Within r2SCAN, CsTe3I (P21) is found to have a mean atomic volume of 46.5 Å³/atom. Within r²SCAN+rVV10, PNO₅ (#4) is found to have a mean atomic volume of 12.1 Å³/atom. Pb₃TiO₄ (#8) was studied in r²SCAN+U+rVV10, where its formation energy per atom equals -1.87 eV per atom. The (10-11) surface of Be7B2C3 (P63mc) was studied in r2SCAN (remark: may be polar), where its surface energy equals 1.88 J m⁻². Within r2SCAN, Co₂PdSb₂ (#71) is found to have a site magnetic moment (max.) of 1.59 μB, a saturation magnetization of 0.36 T and an absolute value of the spin polarization at E_F of 48 %. The (111) surface of Cr2B (I4/mcm) (no spin) was studied in r2SCAN, where its surface energy equals 3.92 J m⁻². Within r²SCAN+rVV10, MgSi₂Se₅ (#63) is found to have a magnetic moment per atom of 0.00 μ_B/atom. Ti2RuO7 (P42/mnm) was studied in r²SCAN+rVV10, where its magnetic moment per atom equals 0.00 μ_B/atom. YMo₂N₃ (#193) was studied in r2SCAN, where its calculated density equals 8.08 g cm⁻³, its E_hull (compound itself excluded from the hull) equals 229 meV per atom, its atomisation energy per atom equals 5.79 eV per atom and its DOS at E_F equals 0.03 per eV per atom. Within r2SCAN, Sr3Y2P4 (Immm) is found to have a calculated density of 3.48 g cm⁻³, an E_hull (compound itself excluded from the hull) of 129 meV per atom, an atomisation energy per atom of 4.42 eV per atom and a DOS at E_F of 0.02 per eV per atom. Ti₂AlN MAX phase was studied in HSE06, where its magnetic moment per atom equals 0.00 μ_B/atom. As measured, LaAuGe (P63mc) has a volume of 23.45 Å³/atom (diffraction). LaAuGe (P63mc) was studied in r2SCAN, where its mean atomic volume equals 23.9 Å³/atom. The (231) surface of Cu4AlTe5 (I-4) was studied in r²SCAN+rVV10, where its surface energy equals 0.52 J m⁻². TiV2O4 (P63mc) was studied in r²SCAN+U (remark: not an altermagnet), where its degree of spin polarisation of a current flowing in the best direction equals 0.00 %, its maximum altermagnetic splitting ΔE_max equals 0.00 eV and its average altermagnetic (AM) splitting of opposite-spin bands equals 0.000 eV. Within r²SCAN+rVV10, SrCr₂Te₄ (#74) is found to have a B_0 of 43 GPa. Within r²SCAN+rVV10, MnRhBi₃ (#65) is found to have a site magnetic moment (max.) of 4.20 μB, a saturation magnetization of 0.00 T, an absolute value of the spin polarization at E_F of 0.00 % and a ferromagnetic stabilization energy relative to the lowest competing magnetic order of -25 meV per magnetic atom. Within r²SCAN+U+rVV10, Ni₂ZrRuCl₁₂ (#149) (remark: the magnetic order is undecided) is found to have a magnetic moment per atom of 0.12 μ_B/atom. Within r2SCAN, CoAl₂Si₂ (#12) is found to have a formation energy per atom of -0.21 eV per atom. Within r2SCAN, the (211) surface of TiMn4Co8Si3 (Pm-3m) is found to have a surface energy of 2.68 J m⁻². Within r²SCAN+U, MgVO2 (Fd-3m) is found to have a stabilization energy of the best altermagnetic state over the best non-altermagnetic state of -3.5 meV per magnetic atom. CrB (Cmcm) was studied in r2SCAN, where its site magnetic moment (max.) equals 0.59 μB, its saturation magnetization equals 0.00 T, its absolute value of the spin polarization at E_F equals 0.00 % and its ferromagnetic stabilization energy relative to the lowest competing magnetic order equals -8 meV per magnetic atom. Within r2SCAN, BeGa₂SiN₄ (#33) is found to have a mean atomic volume of 9.8 Å³/atom. Sr2GeO3 (P63cm) was studied in r2SCAN, where its formation energy per atom equals -2.28 eV per atom. InNbRuS₅ (#141) was studied in r²SCAN+rVV10, where its calculated density equals 4.88 g cm⁻³, its E_hull (compound itself excluded from the hull) equals 103 meV per atom, its atomisation energy per atom equals 4.79 eV per atom and its DOS at E_F equals 0.31 per eV per atom. Within r2SCAN, Mn₃TeS₂ (#72) is found to have a magnetic moment per atom of 0.00 μ_B/atom. Within r²SCAN+rVV10, NiHfS₃ (#166) is found to have a calculated density of 5.60 g cm⁻³, an E_hull (compound itself excluded from the hull) of 49 meV per atom, an atomisation energy per atom of 5.40 eV per atom and a DOS at E_F of 0.36 per eV per atom. Within r²SCAN+U, NaFe₅O₈ (#165) is found to have a shear modulus of 60 GPa and a Young's modulus (Y) of 153 GPa. The (11-21) surface of Cr2Ru3Al (P-3m1) was studied in r2SCAN, where its surface energy equals 2.79 J m⁻². Tl₆IrO₁₂ (#148) was studied in r2SCAN (remark: the magnetic order is undecided), where its magnetic moment per atom equals 0.16 μ_B/atom. Ga₂MoO₅ (#58) was studied in r2SCAN, where its mean atomic volume equals 12.6 Å³/atom. Ca₂CdO₃ (#139) was studied in r²SCAN+rVV10, where its formation energy per atom equals -2.64 eV per atom. Mn₂Co₃Ir (#156) was studied in r2SCAN, where its shear modulus equals 87 GPa and its Young's modulus (Y) equals 225 GPa.